Calculated properties

formula & space group & theory & result & measured \\
\hline
Y$_{8}$CTe$_{3}$S$_{3}$ & R$\bar{3}$m, rhombohedral & r2SCAN+rVV10 & resistivity times mean free path along worst axis 99.7 ×10⁻¹⁶ Ω m² & - \\
HfPS & Immm & HSE06 & calculated band gap with spin-orbit coupling 0.00 eV & - \\
Zn$_{4}$CrSe$_{5}$ & Cm, monoclinic & r2SCAN & net magnetic moment 0.40 μB per atom & - \\
LiBiHgF6 & P-31c & r2SCAN & mean electron effective mass 0.89 electron masses & - \\
LiLaS$_{2}$ & P2$_{1}$/c, monoclinic & r2SCAN & quadrupole coupling size (La) 20.7 MHz; highest NQR line (La) 3.99 MHz & - \\
Sc$_{7}$Zr$_{2}$ & P$\bar{3}$1m, trigonal & r2SCAN & reflectance (450 nm) 49 %; reflectance (550 nm) 52 %; reflectance (633 nm) 52 %; reflectance (650 nm) 53 % & - \\
Sr$_{2}$MnGe$_{2}$OS$_{6}$ & P$\bar{4}$2$_{1}$m, tetragonal & HSE06 & calculated least direct gap 3.46 eV & band gap = 3.2 eV (powder, diffuse reflectance) \\
CaYAuTe2Se & Cmcm & r2SCAN+rVV10 & mean electron effective mass 0.44 electron masses & - \\